Simulation summary

Within GGA-PBEsol, a neutral vacancy on the Cu sublattice in orthorhombic Na3CuO2 (Ibam) (simulation box of 24 atoms) is found to have a theoretical widest gap near the Fermi level of 1.617 eV and a theoretical gap between filled and empty levels of 0.000 eV.
A neutral vacancy on the Al sublattice (next to 2 As and 2 P) in monoclinic GaAl4P3As2 (Cm) (simulation box of 30 atoms) was studied in GGA-PBE (remark: doubtful: the moment doesn't fit the electron count, so bands are partly filled on this k-mesh), where its net spin moment of the cell equals 0.659 μB and its largest spin moment on one atom equals 0.097 μB.
Within r²SCAN, a neutral vacancy on the Cl sublattice in a sheet of Cu2WP2Cl2 (simulation box of 28 atoms) is found to have a height between the outermost atoms of 3.205 Å, a mean outward shift of the defect site's first shell of neighbours of -0.138 Å and a largest shift of a host atom of 0.734 Å.
A neutral W-on-Nb antisite (site 1 of 2) in Nb2W2SSe7 (P3m1) (48-atom cell, from the pure elements) was studied in LDA (remark: doubtful: it includes the strain energy of another functional's geometry), where its formation energy equals 0.74 eV.
An isolated sheet of tetragonal GeS2 (P42/nmc) (2L) was studied in HSE06@PBE, where its electron affinity equals 3.96 eV.
Within PW91, a sheet of Na2InGa3O6 (remark: doubtful) is found to have an electron affinity of 3.58 eV.
Within GGA-PBEsol, the (11-20) face of trigonal ordered Cd0.5Zn0.5O (P3m1) (slab thickness = 13.5 Å) is found to have a mean distance to the nearest neighbour of 1.989 Å, a distance between the film's outermost nuclei of 12.28 Å and a shortest distance between two atoms of 1.861 Å.
The (010) face of monoclinic ordered Ge0.5Si0.5O2 (P21/c) (slab thickness = 4.4 Å) was studied in PBE0+D3(BJ), where its theoretical band gap equals 5.58 eV.
The (001) face of strontianite (SrCO3) (Pnma) (slab thickness = 4.3 Å) was studied in GGA-PBE, where its electron affinity equals 1.32 eV.
Within Stillinger-Weber (force field), orthorhombic ordered Cd0.8Hg0.2Se (Imm2) is found to have a shear modulus (Hill average) of 28.41 GPa, a Young's modulus (Hill average) of 72.33 GPa, a highest zone-centre vibration of the computed cell of 256.1 cm⁻¹, a Poisson's ratio (Hill average) of 0.273, a longitudinal speed of sound in a polycrystal of 3.817 km/s and a transverse speed of sound in a polycrystal of 2.132 km/s.
cubic ordered CsBr0.25Cl0.75 (Im-3m) was studied in PET-OMat-S (machine-learned potential), where its volume equals 38.6 Å³ per atom.
tetragonal Ti2Ag (I4/mmm) was studied in WC, where its density of states within about 0.2 eV of the Fermi level equals 0.721 states/eV per atom and its mean Fermi velocity equals 3.300 10⁵ m/s.
monoclinic CrFeB8 (P2/m) was studied in r²SCAN (remark: doubtful: it includes the strain energy of another functional's geometry), where its formation energy equals -0.17 eV per atom.
tetragonal InBN2 (P-4m2) was studied in GGA-PBE, where its volume equals 10.3 Å³ per atom.
WSiGe (Pmmn) was studied in PET-OMat-S (machine-learned potential), where its volume equals 14.5 Å³ per atom.
Within GGA-PBEsol, a neutral vacancy on the Fe sublattice in orthorhombic CoFe (Cmmm) (simulation box of 32 atoms) is found to have a mean outward shift of the defect site's first shell of neighbours of -0.052 Å and a largest shift of a host atom of 0.070 Å.
The (100) surface of RbNaLi2O2 (Pmn21) (6.9 Å film) was studied in GGA-PBEsol, where its mean distance to the nearest neighbour equals 2.008 Å, its distance between the film's outermost nuclei equals 6.492 Å and its shortest distance between two atoms equals 1.741 Å.
The (100) face of monoclinic ordered Cs0.5Na1.5O (C2/m) (slab thickness = 6.7 Å) was studied in MACE-MPA-0 (machine-learned potential), where its surface energy equals 0.17 J/m².
Within GGA-PBE, the (100) face of orthorhombic IrNiSi2 (Pmn21) (slab thickness = 7.0 Å) is found to have a work function of 4.85 eV.
orthorhombic RbCdScN2 (Pmm2) was studied in r²SCAN, where its lattice constant a equals 4.013 Å, its lattice constant b equals 4.013 Å and its lattice constant c equals 6.640 Å.
The (010) face of orthorhombic Zn5S3SeTe (Imm2) (slab thickness = 3.9 Å) was studied in PET-OMAD-S+D3(BJ) (machine-learned potential), where its surface energy equals 0.59 J/m².
A neutral vacancy on the Cu sublattice in trigonal AuCuSnBi (P3m1) (simulation box of 36 atoms) was studied in GGA-PBE, where its density of states within about 0.4 eV of the Fermi level equals 0.416 states/eV per atom.
Within PBE+D3(BJ), Cl at the Te position (site 1 of 3) in trigonal ordered PtSe1.25Te0.75 (P3m1) (1/9 substitution) is found to have a lattice constant a of 3.872 Å, a lattice constant c of 19.59 Å, a mean distance from the doped site to its 3 nearest neighbours of 2.600 Å and a change in volume per atom of -0.386 %.
B at the Si position (next to 1 C) in trigonal Si3CGe2 (P3m1) (1/12 substitution) was studied in PET-OMAD-S (machine-learned potential), where its substitution energy equals -0.15 eV.
Within GGA-PBE, triclinic In4NPAs2 (P1) (remark: doubtful: the average over energy may be far from the value at the Fermi level itself, and can even change the other way) is found to have a density of states within about 0.4 eV of the Fermi level of 0.105 states/eV per atom.
Within GGA-PBE, trigonal In3Al3Sb2PAs3 (P31m) is found to have a volume of 28.0 Å³ per atom.
Within GGA-PBE, the (11-20) face of hexagonal MoRu (P-6m2) (slab thickness = 4.2 Å) is found to have a density of states within about 0.2 eV of the Fermi level of 1.384 states/eV per atom.
The (110) surface of ZrSiO4 (I41/amd) (4.7 Å film) was studied in RPBE, where its theoretical smallest direct gap equals 3.862 eV.
When Ag (Fm-3m) is measured, the volume is 17.06 Å³/atom (diffraction). Ag was studied in BLYP, where its volume equals 19.4 Å³ per atom.
The (110) face of orthorhombic Ge2N2O (Cmc21) (slab thickness = 4.9 Å) was studied in GGA-PBEsol, where its surface energy equals 1.37 J/m².
rhombohedral Na2BiNbO6 (R3) was studied in GGA-PBEsol, where its lattice constant a equals 5.588 Å and its lattice constant c equals 13.85 Å.
Sb at the Ta position in a sheet of TaWSe4 (1/6 substitution) was studied in MACE-MPA-0 (machine-learned potential), where its substitution energy equals 3.61 eV.